Simulation summary

formula; symmetry; case; functional; formation energy from the elements [eV atom⁻¹]; experimental value
palladium diphosphide; C2/c, #15; -; HSE06; -0.6; -
Zr2Si3Sb; Cmcm, #63; -; r²SCAN; -0.7; -
SrSc8As4Se6; P2/m, #10; -; r²SCAN; -1.8; -
Ag2Ni2AsO6; C2/m, #12; -; r²SCAN; -1.0; -
KBa2NbO4(O2); Pnma, #62; -; r²SCAN; -2.6; -
GeH2TeO6; P1, #1; -; r2SCAN+rVV10; -1.2; -
Ba4Ti2O7(O2); Pmma, #51; -; r2SCAN+rVV10; -3.1; -
rubidium fluoride; P63/mmc, #194; spin-restricted; r²SCAN; -2.9; RbF (Fm-3m): formation enthalpy = -558 kJ/mol (298 K, thermochemical tables)